Computed values

| formula | space group | case | functional | volume [Å³/atom] | measured |
|---|---|---|---|---|---|
| In2ScY3N6 | Pmmm, orthorhombic | - | PET-OMAD-S (machine-learned potential) | 13.3 | - |
| tin | P63/mmc, hexagonal | -0.8% biaxial strain in the (11-20) plane | PET-MAD-S 1.6 (machine-learned potential) | 35.2 | unstrained Sn (I41/amd): volume = 27.06 Å³/atom (298 K, diffraction) |